## HfTe2 (space group P-3m1), +2.4% uniaxial strain along [0001]
PBE+D3(BJ) results
density of states within about 0.2 eV of the Fermi level: 0.300 states/eV per atom
mean Fermi velocity: 5.161 10⁵ m/s
energy relative to the unstrained cell: 2.334 meV/atom
uniaxial stress, positive in tension: 1.002 GPa

## CoAl3 (space group Pm-3m), [111] axis strained uniaxially by -3%
DFT (PBEsol) results
density of states within about 0.2 eV of the Fermi level: 0.368 states/eV per atom
energy relative to the unstrained cell: 7.496 meV/atom

## TiVC2 (space group Pmmm)
DFT-LDA results
density of states within about 0.2 eV of the Fermi level: 0.552 states/eV per atom
mean Fermi velocity: 4.156 10⁵ m/s

## HfSiGe2 (space group R3m)
LDA+SOC results
remark: doubtful
density of states within about 0.2 eV of the Fermi level: 0.316 states/eV per atom

## Mn2FeNi (space group P4/mmm), (100) biaxial strain, ε_∥ = -2.25%, ε_⊥ = 0
DFT (PBEsol) results
density of states within about 0.2 eV of the Fermi level: 1.099 states/eV per atom
mean Fermi velocity: 2.290 10⁵ m/s
spin polarisation near the Fermi level: 21.55 %
largest spin moment on one atom: 2.623 μB
mean in-plane stress, positive in tension: -9.507 GPa

## Mn2Sb (space group P4/nmm), under +4.5% shear between [001] and [110]
DFT (PBEsol) results
remark: not the ground state
density of states within about 0.2 eV of the Fermi level: 0.893 states/eV per atom
largest spin moment on one atom: 2.925 μB
energy relative to the unstrained cell: 1.845 meV/atom
shear stress: 0.875 GPa
lab value: unstrained Mn2Sb (Cu2Sb type, P4/nmm): ordered moment 2.13 μB (for Mn, M(I) site)

## NbTiC2 (space group P4/mmm)
r2SCAN+SOC results
density of states within about 0.2 eV of the Fermi level: 0.309 states/eV per atom
mean Fermi velocity: 6.697 10⁵ m/s

## ordered PdTeSe0.5S0.5 (space group P3m1)
r2SCAN+rVV10 results
density of states within about 0.2 eV of the Fermi level: 0.402 states/eV per atom

## MnFePt6 (space group P4/mmm), +0.8% biaxial strain in the (100) plane
SCAN results
density of states within about 0.2 eV of the Fermi level: 0.588 states/eV per atom
spin polarisation near the Fermi level: 8.63 %
largest spin moment on one atom: 4.068 μB

## NiMn (space group R-3m)
r2SCAN meta-GGA results
remark: doubtful
density of states within about 0.2 eV of the Fermi level: 1.538 states/eV per atom
mean Fermi velocity: 2.945 10⁵ m/s

## AgSnN (space group P63mc), same cell size and shape as NaSnN
DFT (PBEsol) results
remark: doubtful
density of states within about 0.2 eV of the Fermi level: 0.046 states/eV per atom

## TiWC (space group P3m1)
DFT (PBEsol) results
density of states within about 0.2 eV of the Fermi level: 0.330 states/eV per atom
mean Fermi velocity: 2.261 10⁵ m/s

## Ge2SiC (space group P3m1), at a pressure of 8 GPa
DFT (PBE) results
remark: doubtful
density of states within about 0.2 eV of the Fermi level: 0.277 states/eV per atom

## Cu3Au-type PtNi3
rSCAN results
density of states within about 0.2 eV of the Fermi level: 1.265 states/eV per atom
spin polarisation near the Fermi level: -76.42 %
largest spin moment on one atom: 0.920 μB

## Co (space group Im-3m)
revPBE results
density of states within about 0.2 eV of the Fermi level: 1.470 states/eV per atom
mean Fermi velocity: 3.324 10⁵ m/s
spin polarisation near the Fermi level: -79.65 %
largest spin moment on one atom: 1.866 μB
lab value: Co (Im-3m): ordered moment 1.7 μB (film, for Co)

## CoPdNiSi6 (space group Imm2), [010] axis strained uniaxially by -1.6%
r2SCAN meta-GGA results
density of states within about 0.2 eV of the Fermi level: 0.139 states/eV per atom
energy relative to the unstrained cell: 1.272 meV/atom
uniaxial stress, positive in tension: -1.713 GPa

## BeGeCTe (space group I212121), [100] axis strained uniaxially by -0.8%
DFT (PBEsol) results
remark: doubtful
density of states within about 0.2 eV of the Fermi level: 0.162 states/eV per atom

## CoTi (space group Pm-3m), same cell size and shape as CoFe
DFT (PBEsol) results
remark: doubtful
density of states within about 0.2 eV of the Fermi level: 1.185 states/eV per atom

## InAuS (space group Cmme)
BLYP results
density of states within about 0.2 eV of the Fermi level: 0.171 states/eV per atom

## hcp Mg
DFT (PBEsol) results
density of states within about 0.2 eV of the Fermi level: 0.436 states/eV per atom
melting point: 938.5 K
lab value: melting point 648.8 °C, or 921.9 K

## fluorite-type CoSi2 (space group Fm-3m), +2% biaxial strain in the (001) plane
r2SCAN meta-GGA results
density of states within about 0.2 eV of the Fermi level: 0.329 states/eV per atom
mean Fermi velocity: 7.730 10⁵ m/s

## AuBiH4 (space group Cmmm), at a pressure of 4 GPa
rev-vdW-DF2 results
density of states within about 0.2 eV of the Fermi level: 0.232 states/eV per atom

## MgN2 (space group I4/mmm)
r2SCAN meta-GGA results
density of states within about 0.2 eV of the Fermi level: 0.509 states/eV per atom
mean Fermi velocity: 4.292 10⁵ m/s

## AgCu2Sn (space group F-43m)
DFT (PBE) results
density of states within about 0.2 eV of the Fermi level: 0.222 states/eV per atom
mean Fermi velocity: 11.98 10⁵ m/s

## HfWN2 (space group P-6m2)
DFT (PBEsol) results
density of states within about 0.2 eV of the Fermi level: 0.162 states/eV per atom
mean Fermi velocity: 2.629 10⁵ m/s

## SbVP2Cl2 (space group P-6m2)
DFT (PBE) results
density of states within about 0.2 eV of the Fermi level: 0.505 states/eV per atom
spin polarisation near the Fermi level: -3.67 %

## Mg4In2SbAs (space group P4/mmm), on the lattice of Li4In2SbAs
LAK results
remark: doubtful
density of states within about 0.2 eV of the Fermi level: 0.391 states/eV per atom

## In3AgSn (space group Cm)
DFT (PBE) results
density of states within about 0.2 eV of the Fermi level: 0.411 states/eV per atom

## CaZrMn4Si4 (space group C2/m)
r2SCAN meta-GGA results
density of states within about 0.2 eV of the Fermi level: 0.495 states/eV per atom
spin polarisation near the Fermi level: -22.49 %
largest spin moment on one atom: 2.451 μB

## MgNbO3 (space group Pm-3m)
DFT-LDA results
density of states within about 0.2 eV of the Fermi level: 0.281 states/eV per atom

## PdNiGe2 (space group Pmn21), +1.2% biaxial strain in the (001) plane
DFT (PBEsol) results
density of states within about 0.2 eV of the Fermi level: 0.282 states/eV per atom
energy relative to the unstrained cell: 2.474 meV/atom
mean in-plane stress, positive in tension: 2.194 GPa

## LaAu (space group Cmcm)
DFT-LDA results
density of states within about 0.2 eV of the Fermi level: 0.756 states/eV per atom
mean Fermi velocity: 4.327 10⁵ m/s